First-principles data

crystal, space group, system, lab value, functional, remark, result
HfMoO4, I41/amd, "(110) surface, 5.3 Å film", -, N12, -, largest local magnetic moment (spin contribution) 1.693 μB
YScPt (10-10), P-62m, thickness t = 18.3 Å, -, r2SCAN+SOC, -, density of states within about 0.2 eV of the Fermi energy 0.973 states/eV per atom
ZrCo2As2, P4/nmm, -, -, MACE-MPA-0 (machine-learned potential), -, bulk modulus K 176 GPa
H2Cd2O3, -, two-dimensional structure, -, HISS, -, valence band maximum below the vacuum level 5.07 eV
Ba6Ge2O, P2_1/c, "chlorine replacing oxygen, 1 out of 4", -, GAM, doubtful, total magnetic moment per cell 0.308 μB; largest local magnetic moment (spin contribution) 0.008 μB
ordered Hg0.4Zn0.6S (1 0 0), Imm2, thickness t = 5.9 Å, -, PET-OMat-S+D3(BJ) (machine-learned potential), -, E_surf 0.54 J/m^2
La4Zn3Ga, R-3m, "(11-20) surface, 10.4 Å film", -, r2SCAN meta-GGA, -, mean NN distance 3.154 Å; extent of the slab's atomic coordinates along the surface normal 8.114 Å; shortest nearest-neighbor distance 3.082 Å
TiHfPt2Se8, P2/m, -, -, rev-vdW-DF2, doubtful: the cell and its end members may not have kept one structure, ΔE_mix vs. P2/m TiPt3Se8 and P2/m TiHf3Se8 55.42 meV atom⁻¹
TiSn2TaS8, P2/m, -, -, r2SCAN+rVV10, doubtful, density of states within about 0.4 eV of the Fermi energy 0.252 states/eV per atom
BaSr2Mg2In2 (11-20), R-3m, thickness t = 7.8 Å, -, AM05, -, density of states within about 0.2 eV of the Fermi energy 1.018 states/eV per atom
V13Pd3, Amm2, "neutral antisite palladium on the vanadium sublattice (site 2 of 7), simulation box of 32 atoms", -, r2SCAN meta-GGA, -, density of states within about 0.4 eV of the Fermi energy 0.939 states/eV per atom
SrY2Al9, R-3m, "Ba substituting for Sr, 1 in 4", -, DFT (PBEsol), -, energy of substitution -0.02 eV
SnPo (1 1 0), F-43m, thickness t = 12.7 Å, -, HSE06 hybrid DFT, -, electron affinity 4.23 eV
Mg2La4HgSn, Pmmm, -, -, HSE06 hybrid DFT, -, ΔHf -0.47 eV/atom
Fe3B4, Immm, -, -, PET-OMat-S (machine-learned potential), -, bulk modulus K 275 GPa
KGeO6I, P312, "(11-20) surface, 10.1 Å film", -, DFT-LDA, doubtful: it includes the strain energy of another functional's geometry, E_surf 1.13 J/m^2
In2Ti2O7 (1 1 0), C2/m, thickness t = 15.6 Å, -, r2SCAN meta-GGA, -, electron affinity 4.00 eV
SrPtCuAs2, P4/nmm, -, -, N12, -, density of states within about 0.2 eV of the Fermi energy 0.262 states/eV per atom
YScPt2, Fm-3m, -, -, r2SCAN+SOC, -, density of states within about 0.2 eV of the Fermi energy 0.537 states/eV per atom; Fermi velocity averaged over the Fermi surface 7.066 10⁵ m/s
ScNiSn (10-10), P-62m, thickness t = 6.2 Å, -, DFT (PBEsol), -, E_surf 1.64 J/m^2
ScPdCu, Cmcm, -, -, HSE06 hybrid DFT, -, computed bandgap 0.00 eV
Nb6Co2BiSb, Pm, -, -, DFT (PBEsol), -, density of states within about 0.4 eV of the Fermi energy 0.809 states/eV per atom; Voigt–Reuss–Hill shear modulus 59.54 GPa; Hill Young's modulus EH 158.4 GPa; highest zone-center phonon frequency of the computed cell 330.7 cm-1; ΔE_mix vs. P21/m Nb3CoBi and P21/m Nb3CoSb 2.496 meV atom⁻¹; νH 0.330
TiPdGe, P31m, "platinum replacing titanium, 1 out of 9", -, r2SCAN+rVV10, -, energy of substitution 1.67 eV
VNbO4, P2/c, "sulfur replacing oxygen (next to 2 Nb and 1 V), 1 out of 16", -, r2SCAN meta-GGA, -, computed occupied-unoccupied gap 0.569 eV
ZrTiN (0 0 1), C2/m, thickness t = 4.9 Å, -, DFT (PBEsol), -, E_surf 2.06 J/m^2
In2GaP2Sb (1 0 0), I-4m2, thickness t = 4.2 Å, -, r2SCAN meta-GGA, -, electron affinity 3.93 eV
Ti3Sn, Pm-3m, "zirconium replacing tin, 1 out of 8", -, r2SCAN+rVV10, -, energy of substitution 1.67 eV
lead palladium oxide, Imma, "silver replacing palladium, 1 out of 8", -, DFT (PBEsol), -, density of states within about 0.4 eV of the Fermi energy 0.208 states/eV per atom
LiCdInSe3 (0 1 0), Cm, thickness t = 8.4 Å, -, HSE06 hybrid DFT, -, electron affinity 3.81 eV
Ti4N3, I4/mmm, -, -, HISS, -, density of states within about 0.2 eV of the Fermi energy 0.366 states/eV per atom
AgNCO, P2_1/m, -, "a = 5.474, b = 6.378, c = 3.417 Å (neutron powder diffraction, on the paper's own axes)", r2SCAN+rVV10, -, length of lattice vector a 3.275 Å; b 6.109 Å; lattice parameter c 5.609 Å
NiAl7, Fm-3m, "cobalt replacing nickel, 1 out of 4", -, rVV10, doubtful, density of states within about 0.4 eV of the Fermi energy 0.459 states/eV per atom